[r2SCAN+rVV10] TaMnFe3Ge (space group P63mc): volume = 12.9 Å³ per atom
[r2SCAN+U] cobalt trifluoride (CoF3) (space group I41/a): largest atomic moment = 3.11 μB, magnetisation = 0.00 T, lead of parallel spins over the best other order = -95 meV per magnetic atom [lab value: CoF3 (rhombohedral VF3 type, R-3c): ordered moment = 4.4 μB (for Co, neutron diffraction)]
[r²SCAN] baryte (barium sulfate): density = 4.45 g/cm³, energy above competing phases = -156 meV/atom, cohesive energy = 5.15 eV/atom [lab value: density = 4.5 g/cm³ (barite, pure), cohesive energy = 2929 kJ/mol, or 5.06 eV per atom (298 K, enthalpy of atomisation at 298.15 K)]
[r²SCAN] Pd6C (space group C2/m): formation energy = 0.04 eV per atom
[r²SCAN] V10Si6B (space group P-31m): density = 5.42 g/cm³, energy above competing phases = -15 meV/atom, cohesive energy = 5.43 eV/atom, states at Fermi level = 0.58 per eV per atom
[r²SCAN] KWO3 (space group Pm-3m): net magnetic moment = 0.00 μB per atom
[GGA-PBEsol] niobium dioxide (NbO2) (space group I4/mmm): bulk modulus = 71 GPa [lab value: NbO2 (tetragonal, I41/a): bulk modulus = 235.8 GPa (298 K, adiabatic, Hill average from single-crystal constants, ultrasonic pulse)]
[r²SCAN] tristrontium silicate (Sr3SiO5) (space group P4/ncc): volume = 14.5 Å³ per atom [lab value: volume = 14.45 Å³/atom (diffraction)]
[r²SCAN] PtSiO4 (space group P-1): volume = 12.4 Å³ per atom
[r²SCAN] strontium triarsenide (SrAs3) (space group C2/m), (111)-oriented surface: work function = 4.50 eV
[G0W0 from r2SCAN] InBi (space group F-43m), start: r²SCAN: quasiparticle weight Z at the Fermi level by G0W0 from r2SCAN = 0.76, narrowing of the bands at the Fermi level by G0W0 from r2SCAN = -10 %, occupied bandwidth by G0W0 from r2SCAN = 6.03 eV
[PBEsol+DMFT at 600 K with a fixed double counting] VCr2P3 (space group P63/mcm), double counting: fixed, bands: pbesol, kelvin: 600: magnetic ions' share of the states at the poorer edge of the gap by DMFT, taken as 0 if there is no gap or a wide band sets it = 0.00 %